DFT results

DFT (LDA) gives a sheet of alpha-PtO2 in P-3m1 (1 layer) a conduction-band effective mass of 1.40 m_0.
WC predicts that a (100)-oriented surface of Ga5P2As3 in Imm2 (5.9 Å slab) (remark: doubtful: it includes the strain energy of another functional's geometry) has a surface formation energy of 0.82 J m⁻².
DFT-PBE gives HfV3Si4Ge4 in C222 a density of electronic states g(E) within roughly 0.4 eV on either side of the Fermi level of 0.474 states/eV per atom.
SevenNet-l3i5 (machine-learned potential) gives Ag4AlGa3O8 in R-3m a VRH shear modulus G of 46.00 GPa, a polycrystalline Young's modulus (Hill) of 124.6 GPa, a C11 of 221.2 GPa, a C12 of 77.70 GPa, a C13 of 81.42 GPa and a C33 of 401.4 GPa.
DFT-PBE predicts that Ag3CuI4 in P-43m (remark: doubtful) has an average ε∞ of 5.520.
PET-OMat-S (machine-learned potential) gives a (11-20)-oriented surface of Si3C in R3m (6.6 Å slab) a surface formation energy of 0.92 J m⁻².
DFT-PBEsol predicts that Nb_Mo in TaMo in Cmmm (6.25% Nb-doped) has a density of electronic states g(E) within roughly 0.4 eV on either side of the Fermi level of 0.735 states/eV per atom.
When Na2IrO3 (C2/m) is measured, the ordered moment is 0.22 μB (for Ir, at a low temperature, by neutron diffraction, on a single crystal). DFT-PBE gives Na2IrO3 in C2/m a density of electronic states g(E) within roughly 0.4 eV on either side of the Fermi level of 0.455 states/eV per atom, a spin polarization near EF of -46.39 % and a maximum site-projected spin moment of 0.625 μ_B.
DFT-PBEsol gives the (001) surface of SiSn in Pmma (6.0 Å film, hydrogen-capped) an IP of 5.02 eV.
PET-OMAD-S+D3(BJ) (machine-learned potential) gives a sheet of InGaSeTe in P3m1 (1 layer) a cleavage energy of 0.45 J m⁻².
PET-MAD-S 1.6 (machine-learned potential) gives ZnCd3Te4 in P-43m an E_f of -0.58 eV atom⁻¹.
PBE+D3 predicts that a neutral O vacancy (site 8 of 8) in CdZn3O4 in Cm (32-atom cell, from the pure elements) (remark: doubtful: it includes the strain energy of another functional's geometry) has a formation energy E_f of 3.13 eV.
PET-MAD-S 1.6+D3(BJ) (machine-learned potential) predicts that In5GaSe6 in Cm has a mean atomic volume of 28.5 Å³/atom.
DFT (LDA) predicts that a (100)-oriented surface of thorite (ThSiO4) (10.7 Å slab) has an IP of 7.16 eV.
DFT (LDA) predicts that Pb_Na in NaMgBO3 in C2/c (1 of 6 replaced) has a M_tot per cell of 1 μ_B and a maximum site-projected spin moment of 0.289 μ_B.
Measurements on Bi2Se3 (tetradymite-type layered, R-3m) find an optical gap of 0.82 eV (few layers, film, 2 layers, optical absorption). HSE06@PBE gives a 2D form of rhombohedral Bi2Se3 in R-3m (2 ML) a theoretical Eg^dir of 0.878 eV.
DFT-PBE predicts that Zr2Nb3CN4 in Immm has a density of electronic states g(E) within roughly 0.4 eV on either side of the Fermi level of 0.409 states/eV per atom.
DFT-PBEsol predicts that a (001)-oriented surface of Fe2CoPt in Cmcm (8.1 Å slab) has a surface formation energy of 2.13 J m⁻².
SevenNet-l3i5 (machine-learned potential) gives Mg3Zn2O5 in C2/m an E_f of -2.15 eV atom⁻¹.
MACE-MPA-0+D3(BJ) (machine-learned potential) predicts that Cl_Se (site 1 of 2) in MoSSe in P-6m2 (1 of 12 replaced) has an energy of substitution of 0.14 eV.
PET-OMat-S (machine-learned potential) gives Pb substituting for Cr in WCr2P3 in P-6m2 (1 in 8) an energy of substitution of 5.98 eV.
PET-OMat-S (machine-learned potential) gives Pt_Rh in LiRh2As in Fm-3m (1 of 16 replaced) an energy of substitution of 0.61 eV.
DFT-PBEsol gives a neutral Ga vacancy in GaAl2PAs2 in P3m1 (24-atom cell) a theoretical ε(lowest unoccupied) − ε(highest occupied) of 0.000 eV.
DFT-PBEsol gives Al3InP2AsSb in Pmm2 a ρ of 3.893 g/cc, a mean nearest-neighbour (NN) spacing of 2.452 Å, a lattice parameter a of 4.085 Å, a b of 8.192 Å, a c lattice constant of 5.792 Å and a mean nearest-neighbour (NN) distance of indium for a coordination number of 4 of 2.590 Å.